crystal; space group; case; method; energy of formation [eV/atom]; measured
CrVO4-type TiSiO4; -; -; r2SCAN meta-GGA; -3.04; -
Re6IrPt; P-6m2, #187; -; r2SCAN meta-GGA; -0.26; -
CaMg2; Fd-3m, #227; -; DFT (PBEsol); -0.12; CaMg2 (P63/mmc): formation enthalpy -40.18 kJ/mol, or -0.1388 eV/atom (calorimetry)
Ti2NbO6; C2/m, #12; -; r2SCAN+U; -3.15; -
K2(NO3)(N3); Pmc21; -; r2SCAN+rVV10; -0.71; -
V2SiO4; Imma, #74; -; r2SCAN+U; -2.59; -
Ni4Be8Si; I4/m; -; r2SCAN meta-GGA; -0.34; -
rutile CrO2; -; -; r2SCAN+U; -2.08; formation enthalpy -2.01 eV/atom (298 K)
KBa7Fe2Ti3Nb3O24; R3m; -; r2SCAN+U; -3.10; -
RbKMgSb; P4/nmm; -; r2SCAN meta-GGA; -0.52; -
Tc2Ru3C; P-6m2, #187; -; r2SCAN meta-GGA; -0.01; -
RbBiO2; Pbcm, #57; -; r2SCAN+rVV10; -1.45; -
Mo2MnB2; P4/mbm, #127; -; r2SCAN meta-GGA; -0.50; -
Cu2HgO4; I41/a, #88; -; r2SCAN+U; -0.54; -
La2MgNS2; P-3m1, #164; -; r2SCAN+rVV10; -1.91; -
K2CdBr2Cl2; Ama2, #40; -; r2SCAN+rVV10; -1.72; -
(SF3)(BF4); R3, #146; -; HSE06+D3; -2.29; (SF3)(BF4) (phase not stated): formation enthalpy -2025 kJ/mol (298 K)
MgAl2Zr7N11; Cm; -; r2SCAN meta-GGA; -1.73; -
ordered NaIn0.75Al0.25Te2; P-4, #81; -; r2SCAN+rVV10; -0.73; -
Na2Ba2O; P63/mmc, #194; -; r2SCAN meta-GGA; -1.06; -
ScAlO3; P63cm, #185; -; r2SCAN meta-GGA; -3.57; -
ordered AgTa0.5Nb0.5S2; P-6m2, #187; -; HSE06 hybrid DFT; -0.93; -
B12O15N2; R32; -; HSE06 hybrid DFT; -2.29; -
MnAg3; Imma, #74; -; r2SCAN meta-GGA; 0.03; -
MoTe2; C2/m; -; r2SCAN meta-GGA; -0.21; MoTe2 (P21/m): formation enthalpy -84 kJ/mol (powder, 298.15 K, quoted from O'Hare and Hope)
GaAsHBr; P3m1, #156; -; HSE06+D3; -0.40; -
BiMgVO5; P21/c, #14; -; HSE06 hybrid DFT; -2.22; -
Ti2CBr2; P-3m1, #164; -; r2SCAN+D4; -1.28; -
ZnTlAlSiAs4; I-4, #82; -; r2SCAN+rVV10; -0.24; -
AgBe2AlO4; R-3m, #166; -; r2SCAN meta-GGA; -2.56; -
In3GaN4; I-42m; -; r2SCAN meta-GGA; -0.20; -
diamond (C); -; without spin polarization; r2SCAN meta-GGA; 0.11; C (diamond, Fd-3m): formation enthalpy 1.897 kJ/mol, or 0.01966 eV/atom (298 K, relative to graphite)